Computed values

Calculations on KSc(CO3)2 in R-3 (temperature: 300) with HSE06 yield a largest eigenvalue of the κ_l tensor at 300 K (HSE06 + BTE) of 2.47 W m⁻¹ K⁻¹, an isotopically pure mean κ_L at 300 K (HSE06, BTE) of 1.91 W m⁻¹ K⁻¹, a proportion of heat-carrying phonon scattering due to 4-phonon interactions at 300 K (Peierls-Boltzmann equation, HSE06 hybrid functional) of 33.5 %, a HSE06 BTE mean free path Λ_50 at 50% thermal conductivity accumulation at 300 K of 7.2 nm, a 300 K lattice thermal conductivity (LTC) along a from the Peierls–Boltzmann equation using HSE06 of 2.47 W m⁻¹ K⁻¹ and a HSE06 phonon thermal conductivity in the b direction at 300 K from Boltzmann transport theory of 2.47 W m⁻¹ K⁻¹. With HSE06, we obtain for Zn2BeO3 in Imm2 a largest eigenvalue of the κ_l tensor at 300 K (HSE06 + BTE) of 23.41 W m⁻¹ K⁻¹. Calculations on berndtite (stannic sulfide) in P-3m1 with r²SCAN+rVV10 yield a maximum over directions of the lattice thermal conductivity (LTC) at 300 K using r²SCAN with a dispersion correction of 16.2 W m⁻¹ K⁻¹. Calculations on Sr3Au4Sn4 in Immm with r²SCAN, with independent particles yield a film extinction coefficient at 365 nm of 2.10 and an index of refraction of the film at 365 nm of 2.06. With HSE06+D3, we obtain for C6H5ON2Cl in P21/c a net magnetization of 0.00 μB per atom. With r²SCAN, we obtain for Sc2Ni2Cd3 in Cmmm a V/N of 18.3 Å³ per atom. Calculations on Li4Ni3Ti5O16 in P2/m with r²SCAN+U yield a V/N of 10.3 Å³ per atom. With AMSET (on r²SCAN's bands), we obtain for InAlSeS2 in Cc (wavelength: 193, thickness: 2000, diameter: 80, bias: 5, gap: HSE06, bands: semilocal, electron mobility: 200) (remark: with an input set by hand) a hole mobility in the photodiode of 2.6 cm² V⁻¹ s⁻¹. With r²SCAN, we obtain for Lu2AuHg in Fm-3m a density ρ of 13.71 g/cm^3, an energy relative to the most stable decomposition products of 17 meV/atom, a cohesion energy of 3.82 eV/atom and a Fermi-level density of states of 0.47 per eV per atom. Calculations on In3AsS3 in Cm with an optimally tuned hybrid (PBE-based, with a spin-orbit correction) yield an offset of the lowest direct gap above the band gap, calculated with the optimally tuned hybrid of 0.06 eV. Calculations on MnPd2Cu5 in Pbam with r²SCAN yield a K_0 of 157 GPa. With HSE06, we obtain for Ag2ScAlO4 in P-3m1 a V/N of 12.4 Å³ per atom. Calculations on the (011) surface plane of TlIn2GaTe4 in I222 with r²SCAN yield a surface energy of 0.13 J/m2. Calculations on CuAuTe2Se2 in P2/c with HSE06 yield a calculated bandgap energy of 0.18 eV. Calculations on AgZn2AlSe4 in I-42m with MPB, on r²SCAN with the gap of HSE06 yield a minimum waveguide pitch (two guides, λ = 1310 nm) of 1416 nm. With r²SCAN, we obtain for the (010) surface of BaCd2O3 in Imm2 a surface energy of 0.81 J/m2. With r²SCAN, we obtain for LaSc2S4 in Pnma a G-modulus of 46 GPa and a tensile modulus of 117 GPa. Calculations on Mg2ZnS3 in Cmc21 with r²SCAN+rVV10 yield a K_0 of 67 GPa. Calculations on CaHgO2 in R-3m with HSE06 yield a 300 K lattice thermal conductivity (LTC) along a from the Peierls–Boltzmann equation using HSE06 of 11.64 W m⁻¹ K⁻¹, a HSE06 phonon thermal conductivity in the b direction at 300 K from Boltzmann transport theory of 11.64 W m⁻¹ K⁻¹, a κ_L,c (300 K, BTE, HSE06) of 18.42 W m⁻¹ K⁻¹, a HSE06 BTE mean free path Λ_50 at 50% thermal conductivity accumulation at 300 K of 49.7 nm, an isotopically pure mean κ_L at 300 K (HSE06, BTE) of 14.08 W m⁻¹ K⁻¹ and a proportion of heat-carrying phonon scattering due to 4-phonon interactions at 300 K (Peierls-Boltzmann equation, HSE06 hybrid functional) of 6.0 %. Calculations on NbVW2 in Immm with r²SCAN yield a ΔH_f of -0.04 eV/atom. With r²SCAN, we obtain for the (301) surface plane of YNi4Ge2 in P42/mnm (spin polarization neglected) a vacuum work function of 3.99 eV. With HSE06, we obtain for ZnBeO2 in Pna21 (temperature: 300) a largest eigenvalue of the κ_l tensor at 300 K (HSE06 + BTE) of 23.92 W m⁻¹ K⁻¹, an isotopically pure mean κ_L at 300 K (HSE06, BTE) of 23.78 W m⁻¹ K⁻¹, a proportion of heat-carrying phonon scattering due to 4-phonon interactions at 300 K (Peierls-Boltzmann equation, HSE06 hybrid functional) of 3.0 %, a HSE06 BTE mean free path Λ_50 at 50% thermal conductivity accumulation at 300 K of 198.2 nm, a 300 K lattice thermal conductivity (LTC) along a from the Peierls–Boltzmann equation using HSE06 of 20.35 W m⁻¹ K⁻¹ and a HSE06 phonon thermal conductivity in the b direction at 300 K from Boltzmann transport theory of 23.82 W m⁻¹ K⁻¹. Calculations on CuInSnS4 in Imma with HSE06 yield a calculated E_g^dir of 1.51 eV. In the lab, CuInSnS4 (I-4) shows a band gap of 1.4 eV (nanostructure, UV-vis absorption). With HSE06, without spin-orbit coupling, we obtain for Na2Zn2Si2O7 in Ama2 a calculated photodiode E_g of 5.27 eV.